First-principles data

formula  symmetry  case  method  remark  result  experimental value
Zn3Pt(101)  I4/mmm, no. 139  -  DFT-r2SCAN  -  surface energy per unit area 1.37 J m⁻²  -
NiHfGe  Pnma, no. 62  -  DFT-PBEsol  -  density 11.51 g/cm³; energy relative to competing phases -63 meV/atom; DOS at the Fermi level 0.15 per eV per atom  -
CoY3O6  Cmc21, no. 36  -  r2SCAN+U  -  E_f -3.25 eV per atom  -
GaCo2Pr2C  Immm, no. 71  gap: HSE06  an index that was given by hand  with an index that was given by hand  mask's best-focus shift between two pitches 13.0 nm; thickness for OD 3 at 193 nm 53 nm; contrast of the reticle's dense line/space pattern 92.3 %; refractive index n of the film at 193 nm 1.05; extinction coefficient k of the film at 193 nm 2.12  -
NiPd2Sn4  R-3m  -  anisotropic Eliashberg theory in r2SCAN  -  r2SCAN superconducting critical temperature from the anisotropic Eliashberg equations 0.0 K  -
orthorhombic In2Ba2O5  -  -  DFT-HSE06  -  computed smallest direct gap 2.29 eV; density 6.36 g/cm³; energy relative to competing phases -6 meV/atom  optical gap 2.94 eV (at an unstated temperature, by diffuse reflectance spectroscopy, on a polycrystal)
ZnBe2Te3  Cc  -  r2SCAN+rVV10  -  compression modulus 58 GPa  -
Rb2MoO4  C2/m  -  r2SCANh, of the electrons alone, at long wavelengths  -  birefringence Δn 0.015; refractive index 1.599  -